Computed values

Formula  Symmetry  Case  Theory  Remark  Result  experimental value
cubic intermetallic Ru2FeBi  #225  -  r2SCAN meta-GGA  without LO-TO splitting  highest zone-center phonon 178 cm-1  -
trigonal PbSiC2  #156  P3m1 ordering, 12% unlike pairs  DFT (PBEsol)  doubtful: it includes the strain energy of another functional's geometry  formation energy 0.86 eV/atom  -
MgZnO2  R3m  +1.5% biaxial strain in the (0001) plane  DFT (PBE)  -  theoretical band gap 1.59 eV  Mg0.5Zn0.5O (alloy): band gap 4.5 eV (film, metastable solid solution)
zinc-blende Si0.5Ge0.5  #216  -  MS2  doubtful: it includes the strain energy of another functional's geometry  formation energy 0.04 eV/atom  -
CaPbTi2O6  Pmm2  -  SevenNet-l3i5 (machine-learned potential)  doubtful: it relaxed to a cell whose proportions differ from the given one's by over 8%; without LO-TO splitting  highest zone-center phonon 754 cm-1  -
trigonal zirconium telluride ZrTe2  #164  -  WC  -  density of states within about 0.2 eV of the Fermi level 0.342 states/eV per atom; mean Fermi velocity 5.382 10⁵ m/s  -
trigonal GeTiO4  #149  +1% equibiaxial strain in (0001)  r2SCAN meta-GGA  -  energy relative to the unstrained cell -0.021 meV/atom; mean in-plane stress, positive in tension 0.232 GPa  -
monoclinic ordered Ta0.25Nb0.75S2  #10  -1.5% equibiaxial strain in (001)  DFT (PBEsol)  -  volume 18.6 Å³/atom  -
cubic tungsten oxide WO  #221  -  r2SCAN+rVV10  -  volume 11.5 Å³/atom  -
ZrPtS2Se2  -  two-dimensional (2D) nanosheet, +0.75% in-plane uniaxial strain perpendicular to the shortest lattice vector  DFT (PBE)  doubtful  electron effective mass 0.49 m_e  -
trigonal gallium aluminum arsenide Ga5AlAs6  #156  -  GFN1-xTB (tight binding)  -  volume 23.6 Å³/atom  -
monoclinic TiSiC2  #8  -1.6% equibiaxial strain in (001)  PET-OMat-S (machine-learned potential)  -  energy relative to the unstrained cell 6.110 meV/atom; mean in-plane stress, positive in tension -5.235 GPa  -
rhombohedral ordered In1.5Ga0.5O3  #148  R-3 ordering, 12% unlike pairs  DFT (PBEsol)  -  density 7.055 g/cm³; mean distance to the nearest neighbour 2.056 Å; lattice constant a 5.380 Å; lattice constant c 28.74 Å  -
Ru4CSi3  R3  -  DFT (PBEsol)  -  shear modulus (Hill average) 104.8 GPa; Young's modulus (Hill average) 272.6 GPa; elastic constant C11 390.6 GPa; elastic constant C12 149.1 GPa; elastic constant C13 139.8 GPa; elastic constant C33 411.1 GPa  -
cubic ordered CdS0.75Se0.25  #215  uniaxially strained by +2% along [110]  PET-OMAD-S (machine-learned potential)  -  volume 25.7 Å³/atom  -
rhombohedral titanium zirconium selenide TiZr2Se6  #148  -  DFT-LDA  -  theoretical band gap 0.00 eV  -
triclinic Sc8InGaAl2N12  #2  -4.5% equibiaxial strain in (001)  HSE06 hybrid DFT  -  theoretical smallest direct gap 1.589 eV  -
rhombohedral lanthanum nickel zinc selenide La2NiZnSe6  #148  -  PET-OMAD-S (machine-learned potential)  -  shear modulus (Hill average) 18.11 GPa; Young's modulus (Hill average) 49.84 GPa; elastic constant C11 108.6 GPa; elastic constant C12 64.48 GPa; elastic constant C13 52.02 GPa; elastic constant C33 72.46 GPa  -
tetragonal intermetallic AuCuBi  #129  -  DFT (PBEsol)  -  formation energy 0.06 eV/atom  -
rhombohedral iridium vanadium ruthenium oxide IrV2RuO6  #146  -  DFT-LDA  -  theoretical band gap 0.00 eV  -
orthorhombic InAlPSb  #25  -  HSE06@PBE  -  theoretical band gap 0.86 eV  -
hexagonal close-packed Re  -  (11-20) biaxial strain, ε_∥ = +3%, ε_⊥ = 0  DFT-LDA  -  density of states within about 0.2 eV of the Fermi level 0.866 states/eV per atom  -
MnP-type PdGe  #62  +1% equibiaxial strain in (010)  DFT (PBEsol)  -  volume 15.9 Å³/atom  unstrained PdGe (Pnma): volume 15.75 Å³/atom (diffraction)
monoclinic ordered GaAs0.8Sb0.2  #8  -  GFN1-xTB (tight binding)  -  volume 25.0 Å³/atom  -